LuCdPO (R-3m)
functional: DFT-r2SCAN
remark: doubtful
⟨ε_∞⟩: 7.883
n_∞ (orientational average): 2.808

cubic Ba2ZrSnO6 (Fm-3m), 3 GPa
functional: DFT-HSE06
computed lowest direct band-gap energy E_dir: 6.149 eV
experiment: BaZr0.5Sn0.5O3 (alloy, Pm-3m) at ambient pressure: band gap = 4.2 eV (UV-vis diffuse reflectance at room temperature)

triclinic Ag2Zn2In2TeSe5 (P1)
functional: DFT-r2SCAN
remark: doubtful
directionally averaged hole effective mass (harmonic mean): 0.190 m_e

hexagonal NiZn2Al6 (P-62m)
functional: MACE-MPA-0 (machine-learned potential)
bulk modulus B_0: 77 GPa

rhombohedral InAl3N3As (R3m), +1.5% (0001) biaxial strain, out-of-plane dimension fixed
functional: MACE-MPA-0 (machine-learned potential)
ΔE vs. the undeformed cell: 5.453 meV per atom
mean biaxial stress (tension positive): 3.907 GPa

wurtzite-derived Zn3MoN4, (001) biaxial strain, ε = -2%
functional: vdW-DF-cx
ΔE vs. the undeformed cell: 8.273 meV per atom
mean biaxial stress (tension positive): -5.338 GPa

tetragonal AgHf2Ti (P4/mmm)
functional: DFT-HSE06
remark: without LO-TO splitting
maximum zone-center phonon frequency (no LO-TO splitting): 237 1/cm

cubic CdHe2TiF6 (Fm-3m)
functional: HSE06+BSE
binding energy of the first direct exciton: 3.345 eV
optical gap (lowest bright exciton): 4.503 eV
refractive index at 589 nm including excitonic effects: 1.633

PbMg4Te2Se3 (Cm)
functional: DFT-r2SCAN
electron effective mass m*: 0.74 m_e

tetragonal Pb5S2Se3 (I4/mmm), (001) biaxial strain, ε = +1.5%
functional: DFT-HSE06
computed lowest direct band-gap energy E_dir: 0.866 eV
ΔE vs. the undeformed cell: 5.254 meV per atom
mean biaxial stress (tension positive): 1.901 GPa

W3Ru (Pm-3m)
functional: DFT-PBEsol
density of electronic states g(E) within roughly 0.2 eV on either side of the Fermi level: 0.954 states/eV per atom
average band velocity magnitude at E_F: 5.929 10⁵ m/s
directionally averaged bare plasma frequency: 8.250 eV
ρ × λ (directional average): 4.982 10⁻¹⁶ Ω m²

TaSiAs (P4/nmm)
functional: r2SCAN+SOC
volume per atom: 16.1 Å3/atom
experiment: volume = 16.03 Å³/atom (diffraction)

CuAsS (P-3m1), -2.4% biaxial strain in the (10-10) plane
functional: DFT-HSE06
volume per atom: 19.1 Å3/atom
experiment: unstrained CuAsS (Pnma): volume = 19.37 Å³/atom (diffraction)

tetragonal SrWS4 (I41/a)
functional: DFT (LDA)
directionally averaged hole effective mass (harmonic mean): 1.209 m_e

LiCd2GaS4 (I-42m), +3% biaxial strain in the (001) plane, other dimensions held
functional: DFT-HSE06
remark: doubtful: two programs disagree under PBEsol
minimum distance from S to its nearest neighbors: 2.315 Å

rhombohedral Mg2HgZn2Te5 (R3m), 0.5 GPa
functional: MN12-SX
computed E_g: 1.44 eV

ZnAl2SnAs4 (I-42m)
functional: DFT-HSE06
formation enthalpy: -0.44 eV atom⁻¹

Cs2AuI (P4/mmm)
functional: SevenNet-l3i5 (machine-learned potential)
formation enthalpy: -0.96 eV atom⁻¹

wurtzite AlN, uniaxial [0001] strain of -1%
functional: MEAM (force field)
ΔE vs. the undeformed cell: 0.765 meV per atom
uniaxial stress (tension positive): -2.319 GPa

cubic Na3TeF (Pm-3m), uniaxial [111] strain of +2.4%
functional: DFT-r2SCAN
computed E_g: 2.95 eV

trigonal ZrP2O6F2 (P-3m1), +3% (0001) biaxial strain, out-of-plane dimension fixed
functional: SevenNet-0+D3(BJ) (machine-learned potential)
ΔE vs. the undeformed cell: 16.22 meV per atom
mean biaxial stress (tension positive): 6.055 GPa

cubic ZrPt4Sn (F-43m)
functional: MACE-MPA-0 (machine-learned potential)
Hill shear modulus: 49.55 GPa
VRH Young's modulus: 136.3 GPa
elastic stiffness c11: 224.8 GPa
elastic stiffness c12: 160.9 GPa
elastic stiffness c44: 66.44 GPa
ν_H: 0.375

K2CrOCl5 (Cm)
functional: DFT-r2SCAN
remark: without LO-TO splitting
maximum zone-center phonon frequency (no LO-TO splitting): 965 1/cm

tetragonal TiAu2 (I4/mmm), uniaxial [100] strain of +2.4%
functional: PBEsol+DMFT
computed E_g: 0.00 eV